Computed values

Task: estimate the DFT-PBEsol result for ordered Mg0.5Zn0.5O [Pmn21] (at a pressure of 10 GPa).
Answer: lowest optical-branch frequency at the BZ center (negative for an imaginary mode) 97.51 1/cm and mean electronic dielectric constant ε∞ 3.668

Q: What does PET-OMat-S (machine-learned potential) give for Mg2Pb [Fm-3m] (-2% uniaxial strain along [110])?
A: The lowest optical-branch frequency at the BZ center (negative for an imaginary mode) is 158.2 1/cm.

Task: estimate the revPBE result for CuRu [P4/mmm].
Answer: lowest optical-branch frequency at the BZ center (negative for an imaginary mode) 147.1 1/cm

Q: What does DFT (LDA) give for ordered ZnSe0.5Te0.5 [P3m1]?
A: The lowest optical-branch frequency at the BZ center (negative for an imaginary mode) is 45.15 1/cm.

Q: What does PBE+D3(BJ) give for 1T-HfS2 [P-3m1] (+2% uniaxial strain along [1-100])?
A: The lowest optical-branch frequency at the BZ center (negative for an imaginary mode) is 145.5 1/cm, the mean electronic dielectric constant ε∞ is 8.831 and the long-wavelength refractive index n∞ averaged over polarisation directions is 2.972.
In experiments on unstrained HfS2 (P-3m1), the electronic permittivity is 6.2 (in the basal plane) and the refractive index is 2.49.

Task: estimate the PET-OMAD-S (machine-learned potential) result for CsSbF6 [R-3].
Answer: lowest optical-branch frequency at the BZ center (negative for an imaginary mode) 38.98 1/cm

Task: estimate the DFT-PBE result for CTiO4 [Cmmm].
Answer: lowest optical-branch frequency at the BZ center (negative for an imaginary mode) -769.0 1/cm

Task: estimate the DFT-PBE result for CuPt-ordered In0.5Ga0.5Sb [R3m] (biaxially strained by +2.4% in the (0001) plane).
Answer: lowest optical-branch frequency at the BZ center (negative for an imaginary mode) 36.84 1/cm

Task: estimate the DFT-PBEsol result for CuAu-ordered In0.5Ga0.5P (uniaxial strain ε = -0.75% along [110]).
Answer: lowest optical-branch frequency at the BZ center (negative for an imaginary mode) 78.67 1/cm

Q: What does SevenNet-0 (machine-learned potential) give for GeCO4 [P2]?
A: The lowest optical-branch frequency at the BZ center (negative for an imaginary mode) is 71.36 1/cm.

Task: estimate the EAM (force field) result for Al6WTi [P4/mmm] (-2.4% biaxial strain in (001), no Poisson relaxation) (remark: doubtful: it relaxed to a cell whose proportions differ from the given one's by over 8%).
Answer: lowest optical-branch frequency at the BZ center (negative for an imaginary mode) 100.8 1/cm

Q: What does DFT-PBEsol give for Sn3SeTe2 [P-3m1] (-2.25% biaxial strain in the (0001) plane)?
A: The lowest optical-branch frequency at the BZ center (negative for an imaginary mode) is 28.39 1/cm.

Q: What does DFT (r2SCAN) give for Al3Cu2 [P-3m1] (biaxially strained by +0.8% in the (0001) plane)?
A: The lowest optical-branch frequency at the BZ center (negative for an imaginary mode) is 122.7 1/cm.

Q: What does Vashishta (force field) give for low cristobalite (SiO2)?
A: The lowest optical-branch frequency at the BZ center (negative for an imaginary mode) is 47.68 1/cm.

Q: What does DFT (LDA) give for YLaO3 [P3m1] (uniaxial strain ε = +1.5% along [0001])?
A: The lowest optical-branch frequency at the BZ center (negative for an imaginary mode) is 122.1 1/cm.

Task: estimate the MACE-MPA-0 (machine-learned potential) result for CuAl [P63/mmc].
Answer: lowest optical-branch frequency at the BZ center (negative for an imaginary mode) 143.1 1/cm